DFT results

Crystal & Space group & Case & Method & Remark & Result & experiment \\
\hline
tetragonal LaPtAuGa₂ intermetallic & No. 129 & - & PET-MAD-S 1.6 (machine-learned potential) & - & bulk modulus 99 GPa & - \\
CaLaZn & I4mm & - & rMS-RPBEl & - & calculated band gap 0.00 eV & - \\
FeBi2 & I4/mcm & spins 90° spiral & rev-vdW-DF2 & doubtful & energy relative to the parallel start 116.7 meV per Fe atom & - \\
monoclinic PbGeAs₂O₈ & No. 12 & - & r2SCAN & - & mean distance from the Pb site to its 10 nearest neighbours 2.842 Å & - \\
trigonal InAl₂N₂As & No. 156 & - & PET-OMAD-S (machine-learned potential) & - & shear modulus (Hill average) 42.19 GPa; Young's modulus (Hill average) 112.4 GPa; elastic constant C11 158.8 GPa; elastic constant C12 86.14 GPa; elastic constant C13 71.33 GPa; elastic constant C33 236.3 GPa & - \\
trigonal NbSi₂C₃ & No. 156 & at a pressure of 3 GPa & r2SCAN & - & change in volume -1.393 % & - \\
tetragonal uranium palladium silicide (UPd₂Si₂) & No. 139 & - & r2SCAN & - & volume 17.1 Å³/atom & volume 17.67 Å³/atom (diffraction) \\
monoclinic H₈Zn₃P₂O₁₂ & No. 14 & - & r2SCAN & - & energy of formation -1.62 eV/atom & H8Zn3P2O12 (β-hopeite, Pnma): formation enthalpy -4091.5 kJ/mol (298 K) \\